When strontium cobalt boride (SrCoB) in P4/nmm, no. 129 is calculated with linear response in PBEsol, the electron-phonon coupling parameter λ_el-ph is 0.08.
When Mg(IO3)2 (magnesium iodate) in P21, no. 4 is calculated with r²SCAN, the hydrostatic piezoelectric charge coefficient is 37.5 pC/N, the max. piezoelectric shear coefficient d_shear is 38.7 pC/N and the largest squared coupling factor of the thickness-shear mode is 29.3 %.
When sodium gallium telluride (NaGaTe2) in I4/mcm, no. 140 is calculated with HSE06+D3, the calculated energy band gap is 0.70 eV.
When potassium indium oxide (KInO2) in I-42d, no. 122 is calculated with r²SCAN, of the electrons alone, at long wavelengths, the RI is 1.824 and the linear birefringence is 0.022.
Measurements on ZrF4 (C2/c) find a density of 4.5 g/cm³ and a cohesive energy of 5.85 eV per atom (heats of formation). We ran r²SCAN on ZrF4 (zirconium tetrafluoride) in P21/c, no. 14 and found that its density ρ is 4.62 g/cm^3, its decomposition energy (negative if stable) is -1166 meV/atom and its energy of cohesion is 5.89 eV/atom.
When perovskite TmRhO3 is calculated with r²SCAN (remark: 4f levels left out), the calculated direct gap E_g^dir is 1.36 eV.
We ran r²SCAN on rubidium calcium hafnium oxide (Rb2CaHf3O8) in R-3m, no. 166 (remark: without LO-TO splitting) and found that its maximum zone-center phonon frequency (no LO-TO splitting) is 626 cm-1.
We ran r²SCAN on B1 H1 Tc2 in P-3m1, no. 164 and found that its magnetic moment is 0.00 μB per atom.
We ran r²SCAN on K2BaNb3O9 in P4/mmm and found that its magnetic moment is 0.00 μB per atom.
When Na2SrCdSb2 in Pmc21 is calculated with r²SCAN+rVV10, the mean atomic volume is 29.1 Å³ per atom.
We ran r²SCAN+rVV10 on platinum indium iodide (PtIn2I6) in Fm-3m, no. 225 and found that its mean atomic volume is 36.3 Å³ per atom.
Experimentally, HfO2 (monoclinic, P21/c) has a smallest direct gap of 5.61 eV (powder, 300 K, diffuse reflectance). We ran HSE06 on tetragonal hafnia and found that its calculated direct gap E_g^dir is 6.45 eV.
When Ge1 O4 Ti1 in P2/c, no. 13 is calculated with PBEsol, the static dielectric constant ε_0 is 34.8.
We ran PBEsol, from the optical spectrum on the Ag-Al compound AgAl2 in I4/mmm, no. 139 (wavelength: 4000, thickness: 10) and found that its Drude plasma energy ħω_p is 9.83 eV.
We ran r²SCAN on magnesium palladium phosphide (Mg2PdP) in Fm-3m, no. 225 and found that its flat-surface absorptance averaged over the solar spectrum is 34 %, its quasi-static Q_LSPR (−ε_1/ε_2) at 532 nm is 0.49, its reflectance at 532 nm is 63 %, its T_vis (daylight, 10 nm thick film) is 22 % and its difference in %R between polarizations (λ = 532 nm) is 0 points.
We ran r²SCAN on antiperovskite CoNi3N and found that its magnetic moment is 0.63 μB per atom.